DFT results

With PET-OMAD-S (machine-learned potential), we obtain for Cu3Ag3Sn2 (Pmm2) (+2% biaxial strain in the (001) plane) a volume of 16 Å³ per atom. With r2SCAN, we obtain for SnGeO4 (P-421m) a volume of 11 Å³ per atom. With r2SCAN, we obtain for rhombohedral Ti₇C₃N₄ (R3m) (+0.75% biaxial strain in the (11-20) plane) a volume of 10 Å³ per atom. With EAM (force field), we obtain for monoclinic PdCo (C2/m) a volume of 13 Å³ per atom. With Tersoff (force field), we obtain for beta-quartz silicon dioxide (+0.5% biaxial strain in the (0001) plane) a volume of 14 Å³ per atom. Measurements on unstrained SiO2 (P6222) find a volume of 13.23 Å³/atom (diffraction). Calculations on Al2NP (R3m) (-3% uniaxial strain along [1-100]) with MACE-MPA-0 (machine-learned potential) yield a volume of 15 Å³ per atom. Calculations on CrPt2Si3 (Pmc21) with PBE yield a volume of 14 Å³ per atom. With PET-MAD-S 1.6 (machine-learned potential), we obtain for ZrCd3 (Pm-3m) a volume of 21 Å³ per atom. Measurements on ZrCd3 (P4/mmm) find a volume of 20.99 Å³/atom (diffraction).